1. wurtzite GaP (space group P63mc), +0.75% biaxial strain in the (0001) plane: PBE+D3 V/N 21.2 Å³ per atom [lab value: unstrained GaP (F-43m): volume = 20.24 Å³/atom (diffraction)]
2. MoCu5 (space group #167), (0001) in-plane biaxial strain of +3%: EAM (force field) V/N 13.3 Å³ per atom
3. rock-salt ZrC (space group Fm-3m): PBE V/N 13.0 Å³ per atom [lab value: volume = 12.98 Å³/atom (298 K, diffraction)]
4. HfZrSe4 (space group #119), under 4.5 GPa pressure: PBEsol V/N 23.0 Å³ per atom
5. 4H-germanium, (0001) in-plane biaxial strain of +3%: LDA V/N 22.9 Å³ per atom [lab value: unstrained Ge (Fd-3m): volume = 22.64 Å³/atom (298 K, diffraction)]
6. Pb2GeSn (space group #156): PBEsol V/N 33.4 Å³ per atom
7. MgMnAs2 (space group #160): PET-OMat-S (machine-learned potential) V/N 24.0 Å³ per atom
8. SiGe (space group #156), uniaxial strain ∥ [0001]: +2%: Tersoff (force field) V/N 21.5 Å³ per atom